Calculated properties

compound	space group	case	method	remark	result	expt.
CdPbAs2	I-42d	-	DFT (PBEsol)	-	bulk modulus 49 GPa	-
LiGeP	R3m, No. 160	-	HSE06 hybrid DFT	-	calculated band gap 0.81 eV	-
NiWTi2	P4/mmm, No. 123	-	r2SCAN meta-GGA	-	lowest optical phonon at the zone centre (negative if imaginary) 149.2 cm⁻¹	-
FeMnLa2O6	R-3, No. 148	-	HSE06 hybrid DFT	-	calculated band gap 1.42 eV	-
ruthenium aluminide	P4/mmm, No. 123	-	DFT-LDA	-	formation energy -0.65 eV per atom	RuAl (Pm-3m): formation enthalpy = -0.643 eV per atom (give or take 0.017, by direct synthesis calorimetry)
HgMn2Mg3S6	P3m1, No. 156	-	r2SCAN meta-GGA	not the ground state	volume 23.1 Å³ per atom	-
ScCuSe2	R-3m	-	RPA@r²SCAN	-	formation energy -1.20 eV per atom	-
HgSrAsI	R-3m, No. 166	-	rVV10	-	shear modulus (Hill average) 10.62 GPa; Young's modulus (Hill average) 28.06 GPa; elastic constant C11 54.59 GPa; elastic constant C12 22.33 GPa; elastic constant C13 14.36 GPa; elastic constant C33 33.15 GPa	-
cinnabar (mercuric sulfide)	P3221, No. 154	-	HSE06+D3(BJ)	-	calculated band gap 2.12 eV	band gap = 2.1 eV (red HgS)
TlAlPAs	R3m	-	HSE06 hybrid DFT	-	calculated band gap 0.75 eV	-
MgCdZn2S4	P-42m	-2% biaxial strain in the (001) plane	r2SCAN meta-GGA	-	energy relative to the unstrained cell 4.041 meV/atom; mean in-plane stress, positive in tension -1.526 GPa	-
CdZnMgSSe2	Cc, No. 9	-	r²SCAN+SOC	doubtful: it includes the strain energy of another functional's geometry	energy of mixing from MgCd2SSe2 and MgZn2SSe2 in the Cmc21 structure 0.846 meV/atom	-
scandium tantalate	P2/c, No. 13	lattice parameters set to ScBiO4 values	TPSS	-	calculated smallest direct gap 3.851 eV	-
Ga3AlP2N2	Pmm2	-	DFT (PBEsol)	-	formation energy -0.38 eV per atom	-
TlF	P4/nmm	-	r²SCAN+rVV10	-	lattice constant a 3.643 Å; lattice constant c 6.131 Å; density 9.120 g/cm³; mean distance to the nearest neighbour 2.421 Å; shortest distance from F to its first shell of neighbours 2.421 Å; longest distance from F to its first shell of neighbours 2.689 Å	a = 3.783, c = 6.123 Å (diffraction); TlF (orthorhombic, Pbcm): density = 8.36 g/cm³
copper(I) perrhenate	I-4, No. 82	-	mBEEF	-	volume 22.8 Å³ per atom	-